Computed values

| formula | symmetry | case | theory | remark | calculated band gap [eV] | measured |
|---|---|---|---|---|---|---|
| Ga4Al2P3As3 | P3m1 | +1% uniaxial strain along [11-20], other dimensions held | HSE06@PBE | - | 1.5 | - |
| cubic double perovskite Ba₂CaMoO₆ | - | - | PBE | - | 2.1 | - |
| HfSnSe₂Te₂ | P6̄m2 | at 3 GPa | PBE | - | 0.0 | - |
| HgMgSe₂ | P3m1 | P3m1 order with 38% unlike pairs | PBE | doubtful: the gap is so narrow that the bands may be crossed or inverted | 0.1 | - |
| NaSnP | P4/nmm | on the lattice of NaZnP | PBEsol | - | 0.0 | unstrained NaSnP (P63mc): band gap = 0.95 eV (powder, diffuse reflectance) |
| Sn₂Si₂SO₇ | Cm | - | PBE0@PBE | - | 3.0 | - |
| InB2Sb3 | P3m1 | at 1.5 GPa | PBEsol | - | 0.0 | - |
| wurtzite BP | - | -1.5% uniaxial strain along [11-20] | HSE06 | - | 1.6 | unstrained BP (phase not stated): band gap = 2.1 eV (approximate value) |